{"compound": "Bi1 O6 Sr2 Tm1", "space_group": "P2_1/c, No. 14", "method": "DFT-r2SCAN", "atomic volume [Å^3/atom]": 15}
{"compound": "NaYMgWO6", "space_group": "P21", "method": "DFT-r2SCAN", "atomic volume [Å^3/atom]": 11}
{"compound": "Ca2 Ga2 O2 Se3", "space_group": "Pnma, No. 62", "method": "DFT-r2SCAN", "atomic volume [Å^3/atom]": 24}
{"compound": "Bi1 F4 Nb8 O28 Ta3", "space_group": "Cmmm, No. 65", "method": "DFT-HSE06", "atomic volume [Å^3/atom]": 12}
{"compound": "Cu1 Ti2", "space_group": "I4/mmm, No. 139", "method": "r2SCAN+rVV10", "atomic volume [Å^3/atom]": 15}
{"compound": "Ag1 Br6 Gd1 Na2", "space_group": "C2, No. 5", "method": "r2SCAN+rVV10", "atomic volume [Å^3/atom]": 30}
{"compound": "Rb2 S4 Sn1 Zn1", "space_group": "I-4, No. 82", "method": "DFT-HSE06", "atomic volume [Å^3/atom]": 29}
{"compound": "N9 Sb1", "space_group": "R-3, No. 148", "method": "r2SCAN+rVV10", "atomic volume [Å^3/atom]": 14}
{"compound": "As1 Co1 Li1", "space_group": "P4/nmm, No. 129", "method": "DFT-PBEsol", "atomic volume [Å^3/atom]": 14}
{"compound": "Co2 Tc5", "space_group": "R-3m, No. 166", "method": "DFT-r2SCAN", "atomic volume [Å^3/atom]": 14}
{"compound": "Cr2UO6", "space_group": "P-31m", "method": "DFT-r2SCAN", "atomic volume [Å^3/atom]": 11, "lab value": "volume 11.07 Å³/atom (diffraction)"}
{"compound": "PbS3", "space_group": "Aea2", "method": "r2SCAN+rVV10", "atomic volume [Å^3/atom]": 24}
{"compound": "Hg1 O3 Zn2", "space_group": "Fdd2, No. 43", "method": "DFT-r2SCAN", "atomic volume [Å^3/atom]": 13}
{"compound": "Hf2 Ir1", "space_group": "Pnma, No. 62", "method": "DFT-r2SCAN", "atomic volume [Å^3/atom]": 20}
{"compound": "Fe4 Ni3", "space_group": "P-1, No. 2", "method": "DFT-r2SCAN", "atomic volume [Å^3/atom]": 11}
{"compound": "Br4 Ge1 Mg1", "space_group": "R-3m, No. 166", "method": "HSE06+D3", "atomic volume [Å^3/atom]": 27}
{"compound": "Fe2Al3Si", "space_group": "Fd-3m", "method": "DFT-r2SCAN", "atomic volume [Å^3/atom]": 13}
{"compound": "C1 Ta1 Ti1", "space_group": "Pnma, No. 62", "method": "DFT-r2SCAN", "atomic volume [Å^3/atom]": 13}
{"compound": "F48 Rh1 Ru8 Sr7", "space_group": "P1, No. 1", "method": "r2SCANh", "atomic volume [Å^3/atom]": 13}
{"compound": "layered perovskite Pr2Ti2O7", "method": "DFT-HSE06", "atomic volume [Å^3/atom]": 12}
{"compound": "Ba2Ni2Si", "space_group": "R-3m", "method": "DFT-r2SCAN", "atomic volume [Å^3/atom]": 27}
{"compound": "F5 Li1 Si1", "space_group": "P-1, No. 2", "method": "r2SCAN+rVV10", "atomic volume [Å^3/atom]": 10}
{"compound": "Bi7TiSi8O28", "space_group": "P1", "method": "DFT-r2SCAN", "atomic volume [Å^3/atom]": 13}
{"compound": "DyBCO (Ba2DyCu3O7)", "method": "DFT-r2SCAN", "atomic volume [Å^3/atom]": 13}